Bi2CuCoO6 (Cm) / r2SCAN+U+rVV10 / largest atomic moment: 2.72 μB / magnetisation: 0.19 T
manganese mononitride (#186) / r2SCAN meta-GGA (remark: the magnetic order is undecided) / largest atomic moment: 3.00 μB / magnetisation: 0.00 T / size of the spin polarisation at Fermi level: 0.00 %; vs experiment: MnN (theta-MnN, tetragonally distorted NaCl type, I4/mmm): ordered moment 3.3 μB (for Mn, 300 K, neutron powder diffraction)
Ni4CuO5 (#12) / r2SCAN+U / largest atomic moment: 1.65 μB / magnetisation: 0.00 T / lead of parallel spins over the best other order: -105 meV per magnetic atom
iron(II) tantalate (#2) / r2SCAN+U+rVV10 (remark: the magnetic order is undecided) / largest atomic moment: 3.45 μB / magnetisation: 0.42 T / lead of parallel spins over the best other order: 0.0 meV per magnetic atom; vs experiment: FeTa2O6 (P42/mnm): ordered moment 4.08 μB (for Fe)
MoFe3O6 (#148) / r2SCAN+U / largest atomic moment: 3.90 μB / magnetisation: 0.00 T / lead of parallel spins over the best other order: -286.8 meV per magnetic atom
nickel monocarbide (#164) / r2SCAN+rVV10 (remark: the magnetic order is undecided) / largest atomic moment: 0.87 μB / magnetisation: 0.46 T / size of the spin polarisation at Fermi level: 72 % / lead of parallel spins over the best other order: 0.0 meV per magnetic atom
FeN (P63mc) / r2SCAN meta-GGA / largest atomic moment: 3.23 μB / magnetisation: 0.00 T / lead of parallel spins over the best other order: -450 meV per magnetic atom
U2RbO6 (#99) / r2SCAN+U / largest atomic moment: 0.93 μB / magnetisation: 0.00 T / lead of parallel spins over the best other order: -13 meV per magnetic atom